DFT results

[DFT-r2SCAN] Ag1 Cl6 Ir1 Tl2 (P-3m1, no. 164): volume = 28 Å³/atom
[DFT (LDA)] YSeI (Pmmn), -3% biaxial strain in the (001) plane: volume = 32 Å³/atom
[BEEF-vdW] Nb1 Se6 Sn1 Zr1 (R3, no. 146): volume = 28 Å³/atom
[DFT-PBEsol] Br1 Ca2 H2 I1 (P4mm, no. 99): volume = 21 Å³/atom
[r2SCAN+rVV10] orthorhombic GeS (Pnma, no. 62), uniaxial strain ε = -0.8% along [001]: volume = 21 Å³/atom; vs experiment: unstrained GeS (Pnma): volume 20.48 Å³/atom (diffraction)
[DFT-PBEsol] L10 TaIr: volume = 16 Å³/atom; vs experiment: TaIr (Pmma): volume 15.47 Å³/atom (diffraction)
[DFT-HSE06] Cu1 Sn1 Zr1 (P63mc, no. 186), (0001) biaxial strain, ε = +1.5%: volume = 19 Å³/atom
[GFN1-xTB (tight binding)] ZnGa2O4 spinel, uniaxial strain ε = -1.5% along [111]: volume = 12 Å³/atom
[DFT-HSE06] Cu1 In1 S2 (C2/m, no. 12): volume = 23 Å³/atom; vs experiment: Cu1 In1 S2 (I-42d): volume 21.04 Å³/atom (diffraction)
[mBEEF] SnSi3 (Imm2), -1.6% uniaxial strain along [001]: volume = 23 Å³/atom
[mBEEF] hexagonal GeO2, uniaxial strain ε = -0.8% along [1-100]: volume = 14 Å³/atom; vs experiment: unstrained GeO2 (P3221): volume 13.53 Å³/atom (diffraction)
[SOGGA] Rb2PtSe2 (Immm), +3.6% biaxial strain in the (100) plane: volume = 30 Å³/atom
[optPBE-vdW] C1 Ge2 Si1 (Pmm2, no. 25), (001) biaxial strain, ε = +1.5% (remark: doubtful: the k-mesh, or the interpolation on it, may be too coarse): volume = 17 Å³/atom
[DFT-r2SCAN] As3 Cs2 Mg4 Na2 Sb1 (I4mm, no. 107), (001) biaxial strain, ε = -3.6%: volume = 29 Å³/atom
[DFT-r2SCAN] Al1 Cs2 Sc1 Te4 (C2, no. 5): volume = 44 Å³/atom
[PET-OMat-S (machine-learned potential)] Nb3 Zr4 (I4/mmm, no. 139): volume = 21 Å³/atom